{"formula": "GaBN2", "sg": "P3m1", "xc": "DFT-r2SCAN", "electron effective mass [m_0]": 0.36}
{"formula": "hexagonal-diamond Ge", "sg": "P6_3/mmc", "case": "+1.2% (0001) biaxial strain", "xc": "DFT-PBE", "cell volume per atom [Å^3/atom]": 24.6, "experiment": "unstrained Ge (Fd-3m): volume 22.64 Å³/atom (298 K, diffraction)"}
{"formula": "NbNO", "sg": "I4_1md", "xc": "HSE06@PBE", "theoretical smallest direct gap [eV]": 2.832, "experiment": "NbNO (P21/c): band gap 2.1 eV (film)"}
{"formula": "Cu2SeTe", "sg": "P-6m2", "case": "-1.6% uniaxial strain along [0001]", "xc": "DFT-PBEsol", "a-axis lattice constant [Å]": 4.021, "c [Å]": 5.142, "density [g/cm³]": 7.696, "mean nearest-neighbour (NN) spacing [Å]": 2.576, "shortest Te–neighbor distance in the first coordination shell [Å]": 2.671, "d_max from Te to its first coordination shell [Å]": 2.671}
{"formula": "Zn2AlSi", "sg": "Fm-3m", "case": "at 12 GPa", "xc": "PET-OMat-S (machine-learned potential)", "cell volume per atom [Å^3/atom]": 14.1}
{"formula": "NbZrSi2O8", "sg": "I-4m2", "xc": "DFT-PBEsol", "ΔEf [eV atom⁻¹]": -2.93}
{"formula": "InPS4", "sg": "I-4", "case": "biaxially strained by +2% in the (001) plane, cell otherwise fixed", "xc": "DFT-PBE", "remark": "without LO-TO splitting", "highest Γ-point phonon frequency [cm-1]": 520}
{"formula": "elpasolite Cs2LiYCl6", "sg": "Fm-3m", "xc": "DFT-PBEsol", "electron effective mass [m_0]": 1.22}
{"formula": "ordered PbSn2S1.5Se1.5", "sg": "Pm", "case": "uniaxial strain ∥ [001]: -1.5%, transverse dimensions constant", "xc": "DFT-PBE", "mean nearest-neighbour (NN) spacing [Å]": 2.904, "shortest S–neighbor distance in the first coordination shell [Å]": 2.842, "d_max from S to its first coordination shell [Å]": 3.129}
{"formula": "ScHF", "sg": "F-43m", "xc": "DFT (LDA)", "density of states within about 0.2 eV of the Fermi energy [states/eV per atom]": 0.561, "average band velocity magnitude at EF [10⁵ m/s]": 3.077}
{"formula": "InB2N2As", "sg": "P3m1", "xc": "r²SCAN+D3(BJ)", "theoretical E_gap [eV]": 0.00}
{"formula": "In2Al3NP4", "sg": "Cm", "xc": "HSE06@PBE", "theoretical smallest direct gap [eV]": 1.487}
{"formula": "SnZnO2", "sg": "P4mm", "xc": "HSE06@PBE", "theoretical E_gap [eV]": 2.26}
{"formula": "TiNbRu4Al2", "sg": "R-3m", "case": "+0.5% (0001) biaxial strain", "xc": "DFT-PBE", "cell volume per atom [Å^3/atom]": 14.5}
{"formula": "CdCN2", "sg": "R-3m", "xc": "DFT-r2SCAN", "density [g/cm³]": 4.755, "mean nearest-neighbour (NN) spacing [Å]": 1.517, "a-axis lattice constant [Å]": 3.556, "c [Å]": 14.58, "average distance from the Cd site to its 6 nearest neighbors [Å]": 2.378, "experiment": "a = 3.532, c = 14.555 Å (diffraction)"}
{"formula": "HgSc2S4", "sg": "P-42m", "case": "at the lattice parameters of HgGa2S4", "xc": "DFT-PBEsol", "theoretical E_gap [eV]": 1.04}
{"formula": "ZrCo3B2", "sg": "P6/mmm", "case": "+1% axial strain in the [11-20] direction", "xc": "DFT-r2SCAN", "remark": "without LO-TO splitting", "highest Γ-point phonon frequency [cm-1]": 660}
{"formula": "BaMoS4", "sg": "I4_1/a", "case": "-3% axial strain in the [001] direction", "xc": "TPSS", "directional harmonic mean hole mass ⟨1/mh*⟩⁻¹ [m_0]": 1.315}
{"formula": "zinc blende Sn0.5Ge0.5", "case": "P = 6 GPa", "xc": "GFN1-xTB (tight binding)", "cell volume per atom [Å^3/atom]": 26.2}
{"formula": "ScAlO3", "sg": "R3c", "xc": "DFT (LDA)", "lowest optical phonon frequency at Γ (imaginary shown as negative) [cm-1]": 244.8}
{"formula": "ordered Mg0.25Cd0.25Zn0.5S", "sg": "Cm", "xc": "PBEsol+D3(BJ)", "theoretical smallest direct gap [eV]": 1.897}
{"formula": "ordered Cd0.5Hg0.5S0.5Se0.5", "sg": "R3m", "case": "P = 2 GPa", "xc": "DFT-PBE", "cell volume per atom [Å^3/atom]": 27.6}
{"formula": "TiTaCoAl", "sg": "Pmmm", "xc": "DFT-PBEsol", "density of states within about 0.2 eV of the Fermi energy [states/eV per atom]": 1.033, "average band velocity magnitude at EF [10⁵ m/s]": 3.341}
{"formula": "TiNbN2", "sg": "C2/m", "xc": "MACE-MPA-0 (machine-learned potential)", "VRH shear modulus G [GPa]": 131.1, "Hill Young's modulus EH [GPa]": 340.5}